crystal; symmetry; observed; method; remark; top optical phonon [cm⁻¹]
HgZrS₃; R3̄c; -; MACE-MPA-0 (machine-learned potential); without LO-TO splitting; 348
MnCo₃; P4/mmm; -; MEAM (force field); without LO-TO splitting; 248
CoNiGeSi; P21; -; MACE-MPA-0 (machine-learned potential); without LO-TO splitting; 364
TaNbN; P4/nmm; -; GGA-PBE; without LO-TO splitting; 560
ordered Mg₀.₅Zn₀.₅I₂; P2/m; -; PET-OMAD-S+D3(BJ) (machine-learned potential); without LO-TO splitting; 256
2H-PbI₂; P3̄m1; PbI2 (P-3m1): highest zone-centre phonon = 93.97 cm⁻¹ (film, Raman spectroscopy); PBE+D3(BJ); without LO-TO splitting; 111
ordered W₀.₅Mo₀.₅Ni₂; C2/m; -; PET-OMat-S (machine-learned potential); without LO-TO splitting; 270
Ga₂Al₃NP₄; Cm; -; SevenNet-0 (machine-learned potential); without LO-TO splitting; 522
SrZrAl2Ge2; Imm2; -; PET-OMAD-S (machine-learned potential); without LO-TO splitting; 435
InGaS₃; R3c; -; GGA-PBEsol; without LO-TO splitting; 351
Nb2Mo3; C2/m; -; GGA-PBEsol; without LO-TO splitting; 252
ordered W₀.₅Mo₀.₅N; P3m1; -; r²SCAN; without LO-TO splitting; 725
ordered Hg₀.₄Zn₀.₆S₀.₈Se₀.₂; R3m; -; PET-MAD-S 1.6 (machine-learned potential); without LO-TO splitting; 325
FeTeS; Pmn2₁; -; MACE-MPA-0 (machine-learned potential); "doubtful: it relaxed to a cell whose proportions differ from the given one's by over 8%; without LO-TO splitting"; 278
InBP₂; R3m; -; PET-OMat-S (machine-learned potential); without LO-TO splitting; 701
Ti2VCN2; P3m1; -; GGA-PBEsol; without LO-TO splitting; 680
PtCuSn₂; Pnnm; -; PET-OMat-S (machine-learned potential); without LO-TO splitting; 234
Pb₃S₂Se; P3̄m1; -; SevenNet-0 (machine-learned potential); without LO-TO splitting; 221
CdZnSb₃I; Cc; -; PET-MAD-S 1.6+D3(BJ) (machine-learned potential); without LO-TO splitting; 199
TiCrC₂; R3̄m; -; MACE-MPA-0 (machine-learned potential); without LO-TO splitting; 614
InAlO₃; R3c; -; MACE-MPA-0+D3(BJ) (machine-learned potential); without LO-TO splitting; 673
V₂HfTa₂C₅; Immm; -; PET-OMAD-S (machine-learned potential); without LO-TO splitting; 697
InGa₂As₂Sb; P3m1; -; GGA-PBEsol; without LO-TO splitting; 252
Ga2Al3As3Sb2; R3m; -; GGA-PBEsol; without LO-TO splitting; 361